Computed values

trigonal Mg2AsCl (space group P3m1) ((0001) in-plane biaxial strain of -2.4%) was studied in GW (G0W0@LDA), where its calculated bandgap equals 1.7 eV.

tetragonal Na2Mn2AsSb (space group P4mm) ((001) in-plane biaxial strain of -1.5%) was studied in LDA, where its largest local magnetic moment (spin contribution) equals 3.833 μB.

Within PBEsol, orthorhombic BaSrZr2O6 (space group Pmm2) (-3% [100] uniaxial strain, lateral dimensions fixed) is found to have a strain energy per atom of 13.81 meV/atom and an axial stress under uniaxial loading (tensile positive) of -9.821 GPa.

Within revPBE+D3(BJ), orthorhombic CdZnGeO4 (space group Imma) is found to have a calculated bandgap of 0.9 eV.

Within PBE, BaSc2TiO6 (space group R32) is found to have an enthalpy of formation of -3.1 eV/atom.

NaBiTi2O6 (space group C2/m) (+1% biaxial strain in the (100) plane) was studied in PBE, where its strain energy per atom equals 1.199 meV/atom and its average in-plane stress (tensile positive) equals 1.400 GPa.

hexagonal InGaO3 (under 3 GPa pressure) was studied in PET-MAD-S 1.6 (machine-learned potential), where its volume equals 11 Å³/atom. Measurements on InGaO3 (P63/mmc) at ambient pressure find a volume of 11.42 Å³/atom (diffraction).

Within PBEsol, hexagonal Cu3Sn (space group P63/mmc) (uniaxial strain ∥ [1-100]: +3%) is found to have a minimum optical phonon frequency ω_min at the Γ point (imaginary modes negative) of 81.86 cm^-1.

cubic molybdenum disulfide (space group Pa-3) (under 1.5 GPa pressure) was studied in rev-vdW-DF2, where its mean density of states in a window of roughly ±0.4 eV centred on EF equals 0.765 states/eV per atom, its spin polarization near the Fermi level equals 2.66 % and its largest local magnetic moment (spin contribution) equals 1.145 μB.

hexagonal titanium monoselenide (space group P63/mmc) was studied in PBEsol, where its enthalpy of formation equals -1.2 eV/atom. In the lab, TiSe (phase not stated) shows a formation enthalpy of -222 kJ/mol (298.15 K, provisional value, uncertainty 42 kJ/mol, phase homogeneity range uncertain, calorimetry).

cubic SnZrO3 (space group Pm-3m) (under 5 GPa pressure) was studied in BLYP, where its bulk elastic modulus equals 168 GPa.

LiPd3 (space group Pm-3m) (on the lattice of LiAu3) was studied in r2SCAN, where its mean density of states in a window of roughly ±0.2 eV centred on EF equals 1.061 states/eV per atom and its Fermi velocity averaged over the Fermi surface equals 3.017 10⁵ m/s.